Calculated properties

[DFT (r2SCAN)] ordered Sn0.5Ge0.5 (Cm): formation enthalpy = 0.23 eV atom⁻¹
[optPBE-vdW] Ti2NbC2N (Amm2): formation enthalpy = -0.64 eV atom⁻¹
[DFT-PBEsol] KNO3-III: formation enthalpy = -1.11 eV atom⁻¹; vs expt.: KNO3 (Pnma): formation enthalpy -494.5 kJ/mol (298.15 K, National Bureau of Standards evaluation of thermochemical measurements)
[PBEsol+D3(BJ)] CaLi2Se2 (P-3m1): formation enthalpy = -1.61 eV atom⁻¹
[DFT (r2SCAN)] Zn2Ag2Sr (I4/mmm): formation enthalpy = -0.21 eV atom⁻¹
[PET-OMat-S (machine-learned potential)] FeInCu2Se4 (I-42m): formation enthalpy = -0.30 eV atom⁻¹
[PET-OMat-S (machine-learned potential)] Ga2Zr2La (I4/mmm): formation enthalpy = -0.43 eV atom⁻¹
[SevenNet-0 (machine-learned potential)] ScAu2BO4 (I-4): formation enthalpy = -1.55 eV atom⁻¹
[BLYP] LaCdZnAl2 (I-4m2): formation enthalpy = -0.41 eV atom⁻¹
[DFT-PBEsol] Ga4PAs3 (P3m1): formation enthalpy = -0.32 eV atom⁻¹
[PET-MAD-S 1.6 (machine-learned potential)] Sc5RuAl4 (P4/mmm): formation enthalpy = -0.55 eV atom⁻¹
[RPA@r2SCAN] HfLa2MgO6 (R3) (remark: doubtful: it includes the strain energy of another functional's geometry): formation enthalpy = -3.60 eV atom⁻¹
[DFT (r2SCAN)] ordered Mg0.25Cd0.75O (Cmmm): formation enthalpy = -1.64 eV atom⁻¹
[revTPSS] TlRbS (R3m) (remark: doubtful: it includes the strain energy of another functional's geometry): formation enthalpy = -0.69 eV atom⁻¹
[DFT-PBEsol] Ga4Cu2Fe (I4/mmm): formation enthalpy = -0.11 eV atom⁻¹
[optB88-vdW] GaInZrHf (P4mm) (remark: doubtful: it includes the strain energy of another functional's geometry): formation enthalpy = -0.33 eV atom⁻¹
[DFT (r2SCAN)] Bi2Sc3S (Immm): formation enthalpy = -1.19 eV atom⁻¹
[rVV10] Sn2NbHfS4Se4 (P-1): formation enthalpy = -0.75 eV atom⁻¹
[optB86b-vdW] AlZr4Mg3 (P4/mmm): formation enthalpy = -0.01 eV atom⁻¹
[DFT (r2SCAN)] CaAuAg3 (I4mm): formation enthalpy = -0.27 eV atom⁻¹
[hybrid DFT (HSE06)] Cs2AgAuTe2 (P-6m2): formation enthalpy = -0.77 eV atom⁻¹
[DFT (r2SCAN)] SnPb7Se8 (Fm-3m): formation enthalpy = -0.65 eV atom⁻¹
[DFT (r2SCAN)] Hf2TaCu (P4/mmm): formation enthalpy = -0.01 eV atom⁻¹
[r2SCAN+SOC] SrAuPtSi2 (I-4m2): formation enthalpy = -0.69 eV atom⁻¹
[DFT (r2SCAN)] Cd3SnSeTe3 (R3m) (remark: doubtful: it includes the strain energy of another functional's geometry): formation enthalpy = -0.41 eV atom⁻¹
[DFT-PBEsol] Ru2NbZr (P4/mmm): formation enthalpy = -0.39 eV atom⁻¹
[DFT (r2SCAN)] Ba2Sr2AsSbCl2 (P2/m): formation enthalpy = -1.90 eV atom⁻¹
[PET-OMAD-S (machine-learned potential)] Ga5N2As3 (Imm2): formation enthalpy = -0.21 eV atom⁻¹
[DFT-PBEsol] ordered GaP0.2Sb0.8 (Cm): formation enthalpy = -0.15 eV atom⁻¹
[r2SCAN+rVV10] SnGa2GeSe2 (R3m): formation enthalpy = -0.36 eV atom⁻¹
[LDA+SOC] MgSn4Se5 (R-3m) (remark: doubtful: it includes the strain energy of another functional's geometry): formation enthalpy = -0.57 eV atom⁻¹
[hybrid DFT (HSE06)] IrKS2 (P3m1): formation enthalpy = -0.76 eV atom⁻¹